Computed values

## Co$_{5}$Cu$_{2}$Al$_{7}$ (P4/mmm, tetragonal)
MACE-MPA-0 (machine-learned potential) results
remark: without LO-TO splitting
top optical phonon: 360 cm-1

## AsSb (P2$_{1}$/m, monoclinic)
DFT-LDA results
theoretical band gap: 0.0 eV
measured: AsSb (R3m): band gap = 0 eV (metallic, no gap)